1. monoclinic HfO8TiZr2 (space group P2), at 3 GPa: PET-OMAD-S (machine-learned potential) atomic volume 13.1 Å³/atom
2. hexagonal PtS8W3 (space group P-6m2): rev-vdW-DF2 computed band gap 0.00 eV
3. trigonal ordered Zn0.5Cd0.5Se (space group P3m1), +3.6% biaxial strain in the (0001) plane, other dimensions held: HSE06 hybrid DFT computed band gap 1.55 eV [measured: unstrained Zn0.5Cd0.5Se (alloy, F-43m): band gap = 2.1 eV (experimental value quoted from Adachi's 2009 compilation)]
4. NaRhO2 (space group Fd-3m): PET-OMat-S (machine-learned potential) atomic volume 11.1 Å³/atom [measured: NaRhO2 (R-3m): volume = 10.75 Å³/atom (diffraction)]
5. orthorhombic In2NP (space group Pmc21), -1% uniaxial strain along [100]: DFT (PBEsol) longest In–neighbour distance in the first coordination sphere 2.212 angstrom, avg. transverse strain εT 0.289 %
6. BiRuO3 (space group P4mm): DFT (PBE) density of states within about 0.4 eV of the Fermi energy 0.545 states/eV per atom
7. trigonal GeSe6Sn2 (space group P-31m): MACE-MPA-0+D3(BJ) (machine-learned potential) formation energy from the elements -0.33 eV/atom
8. NaCuS (space group P4/nmm), +3% biaxial strain in the (001) plane: DFT-LDA electron effective mass 0.11 m_e
9. hexagonal Sn2V (space group P6422), +1.2% uniaxial strain along [0001]: DFT (PBE) net spin moment 0.22 μ_B/atom
10. cubic tin disulfide (SnS2) (space group Fd-3m): PBE+D3(BJ) min. optical phonon freq. at Γ (imag. as negative) 57.45 cm^-1
11. tetragonal AlNaSi (space group P4/nmm), +0.5% biaxial strain in the (110) plane: DFT (PBE) density of states within about 0.2 eV of the Fermi energy 0.137 states/eV per atom, strain-induced change in total energy 0.128 meV atom⁻¹, average in-plane stress (σxx + σyy)/2 (tensile > 0) 0.332 GPa
12. monoclinic Pb4SSe2Te (space group Cm), -0.75% biaxial strain in the (100) plane: DFT (PBEsol) (remark: doubtful: the gap is so narrow that the bands may be inverted) harmonic mean of the directional hole effective masses 0.102 m_e